{"compound": "GaRhNbLi", "space_group": "F-43m, no. 216", "method": "GLLB-SC", "calculated band gap in GLLB-SC [eV]": 0.78}
{"compound": "RhNaO2", "space_group": "Fd-3m, no. 227", "method": "GLLB-SC", "calculated band gap in GLLB-SC [eV]": 2.61, "lab value": "RhNaO2 (R-3m): band gap = 1.8 eV (298 K, UV-vis diffuse reflectance)"}